Calculated properties

Formula, Space group, Case, Functional, Remark, Result, measured
Sr2SnO4, P42/ncm, -, hybrid DFT (HSE06), -, calculated widest gap in the density of states around EF 4.645 eV; calculated E_LUMO − E_HOMO 4.645 eV, "Sr2SnO4 (Cmce): optical gap 4.6 eV (roughly, at an unstated temperature, by optical absorption)"
ecandrewsite (TiZnO3), -, "magnesium at the titanium position (Mg(Ti)), sublattice concentration 1/8", PBE0, -, calculated widest gap in the density of states around EF 4.069 eV; calculated E_LUMO − E_HOMO 0.000 eV; net spin magnetization integrated over the cell 2 μB; max. atomic spin moment ms 0.323 μB, undoped TiZnO3 (R-3): band gap 3.1 eV
Sc6InN7 (scandium indium nitride), R-3, -, GW (G0W0 from r2SCAN), -, calculated widest gap in the density of states around EF 1.658 eV; calculated E_LUMO − E_HOMO 1.658 eV, -
zincblende CdS, F-43m, "germanium at the sulfur position (Ge(S)), sublattice concentration 1/16", DFT (LDA), -, calculated widest gap in the density of states around EF 0.424 eV; calculated E_LUMO − E_HOMO 0.000 eV, "undoped CdS (sphalerite, F-43m): band gap 2.42 eV (298 K)"
In2GaAlN4 (indium gallium aluminum nitride), P-42m, "lead at the gallium position (Pb(Ga)), sublattice concentration 1/4", optB86b-vdW, -, calculated widest gap in the density of states around EF 0.867 eV; calculated E_LUMO − E_HOMO 0.000 eV, -
ZnCdSeTe, I212121, "neutral zinc-on-cadmium antisite (Zn(Cd)) (site 2 of 2), supercell of 32 atoms", DD-r2SCANH, -, calculated widest gap in the density of states around EF 1.802 eV; calculated E_LUMO − E_HOMO 1.802 eV, -
CaBi2ZrO6 (calcium bismuth zirconium oxide), R3, -, HISS, -, calculated widest gap in the density of states around EF 5.019 eV; calculated E_LUMO − E_HOMO 5.019 eV, -
NaMn3O6 (sodium manganese oxide), C2/m, -, hybrid DFT (HSE06), doubtful: the result may have an error that comes from the set-up or the analysis, calculated widest gap in the density of states around EF 1.318 eV, -
MgZnCo4S8 (magnesium zinc cobalt sulfide), F-43m, "neutral sulfur monovacancy (V(S)) (next to 3 Co and 1 Mg), supercell of 28 atoms", DFT (LDA), -, calculated widest gap in the density of states around EF 0.276 eV; calculated E_LUMO − E_HOMO 0.276 eV, -
HfCl2Br2, P2/c, "selenium at the bromine position (Se(Br)), sublattice concentration 1/12", rVV10, -, calculated widest gap in the density of states around EF 1.984 eV; calculated E_LUMO − E_HOMO 0.321 eV, -
LiAgGa2Se4, I-4, -, r2SCAN50, -, calculated widest gap in the density of states around EF 4.778 eV; calculated E_LUMO − E_HOMO 4.778 eV, "Li0.5Ag0.5GaSe2 (alloy, I-42d): band gap 2.2 eV"
InNbO4 (indium niobium oxide), P2/c, -, r2SCAN0, -, calculated widest gap in the density of states around EF 5.934 eV; calculated E_LUMO − E_HOMO 5.934 eV, -
K3InP2, C2/c, "S substituting for P, 1 in 8", vdW-DF-C09, -, calculated widest gap in the density of states around EF 0.651 eV; calculated E_LUMO − E_HOMO 0.000 eV, -
Ga5AlP5Sb, Pmm2, -, hybrid DFT (HSE06), -, calculated widest gap in the density of states around EF 1.489 eV; calculated E_LUMO − E_HOMO 1.489 eV, -
wurtzite-derived TiZnN2, -, "vanadium at the titanium position, sublattice concentration 1/8", DFT (r2SCAN), -, calculated widest gap in the density of states around EF 1.856 eV; calculated E_LUMO − E_HOMO 0.366 eV, -
Mg3CdSn2O8 (magnesium cadmium tin oxide), C2/m, "indium at the tin position (In(Sn)), sublattice concentration 1/4", DFT-PBEsol, -, calculated widest gap in the density of states around EF 1.387 eV; calculated E_LUMO − E_HOMO 0.000 eV, -
InGeI3, Cmcm, "thallium at the indium position (Tl(In)), sublattice concentration 1/6", HSEsol, -, calculated widest gap in the density of states around EF 2.287 eV; calculated E_LUMO − E_HOMO 2.287 eV, -
Hg2Cd4S3Se3, Pmm2, -, hybrid DFT (HSE06), -, calculated widest gap in the density of states around EF 1.135 eV; calculated E_LUMO − E_HOMO 1.135 eV, -
SiO2, P6322, "iron at the silicon position (Fe(Si)), sublattice concentration 1/12", HSEsol, doubtful, calculated widest gap in the density of states around EF 2.801 eV, "undoped SiO2 (α-quartz, P3121): band gap 8.9 eV"
MoNa3O3F3, R3, "neutral fluorine monovacancy (V(F)), supercell of 30 atoms", hybrid DFT (HSE06), -, calculated widest gap in the density of states around EF 3.002 eV; calculated E_LUMO − E_HOMO 1.429 eV; net spin magnetization integrated over the cell 1 μB, -
β-TeO3, -, "chromium at the tellurium position (Cr(Te)), sublattice concentration 1/8", DD-RSH-CAM, -, calculated widest gap in the density of states around EF 3.117 eV; calculated E_LUMO − E_HOMO 3.117 eV, "undoped TeO3 (R-3c): optical gap 3.1 eV (at an unstated temperature, by diffuse reflectance)"
BaSe3 (barium selenide), Pc, "neutral selenium monovacancy (V(Se)) (site 1 of 3), supercell of 32 atoms", evGW0@r2SCAN, -, calculated widest gap in the density of states around EF 1.899 eV; calculated E_LUMO − E_HOMO 1.899 eV, "undoped BaSe3 (P-421m): band gap 1.6 eV (powder, optical absorption edge)"
InGa5Al2N8 (indium gallium aluminum nitride), C222, "phosphorus at the nitrogen position (P(N)) (next to 1 Al, 2 Ga and 1 In), sublattice concentration 1/16", DFT-PBEsol, -, calculated widest gap in the density of states around EF 1.118 eV; calculated E_LUMO − E_HOMO 1.118 eV, -
RaS2 (radium sulfide), C2/c, "oxygen at the sulfur position (O(S)), sublattice concentration 1/16", DFT (r2SCAN), -, calculated widest gap in the density of states around EF 1.942 eV; calculated E_LUMO − E_HOMO 1.942 eV, -